Simulation summary

reidite (ZrSiO4) (space group I41/a, #88) by HSE06 hybrid DFT => theoretical direct band gap 6.060 eV
wurtzite GaSb (space group P63mc, #186), (10-10) surface plane, 3.7 Å thick by PBEsol+D3(BJ) => theoretical direct band gap 1.651 eV [measured: GaSb (P63mc): band gap 0.84 eV (nanostructure, monochromated valence EELS onset)]
CaAsTe3 (space group R-3, #148), nanosheet, 3 ML by DFT-LDA => theoretical direct band gap 0.529 eV
MoSeTe (space group C2/m, #12) by DFT-LDA => theoretical direct band gap 0.892 eV
ordered Hf0.5Zr0.5O2 (space group Pc, #7), (0 1 0) surface plane, 15.0 Å thick by HSE06@PBE => theoretical direct band gap 5.441 eV
CdO (space group F-43m, #216), (1 1 0) surface plane, 7.2 Å thick by DFT (PBEsol) => theoretical direct band gap 0.627 eV [measured: bulk CdO (Fm-3m): smallest direct gap 2.28 eV]
Cs2O (space group R-3m, #166), (11-20) surface plane, 8.5 Å thick by AM05 (remark: doubtful) => theoretical direct band gap 1.239 eV [measured: bulk Cs2O (R-3m): smallest direct gap 2.2 eV (powder, 4.2 K, optical absorption)]
Bi2O2Se (space group I4/mmm, #139), (1 0 0) surface plane, 7.7 Å thick by HSEsol => theoretical direct band gap 2.263 eV
Ga3PAs2 (space group Imm2), (010) surface, 6.0 Å film by HSE06@PBE => theoretical direct band gap 1.544 eV
GaAlO3 (space group R-3, #148) by revPBE+D3(BJ) => theoretical direct band gap 3.922 eV [measured: GaAlO3 (alloy, R-3c): band gap 6.45 eV (film, XPS energy-loss onset)]
RbScO2 (space group R-3m, #166), (11-20) surface plane, 8.0 Å thick by DFT (PBE) => theoretical direct band gap 2.220 eV
NaBeAs (space group P63/mmc, #194), (11-20) surface plane, 3.8 Å thick by r2SCAN meta-GGA => theoretical direct band gap 2.170 eV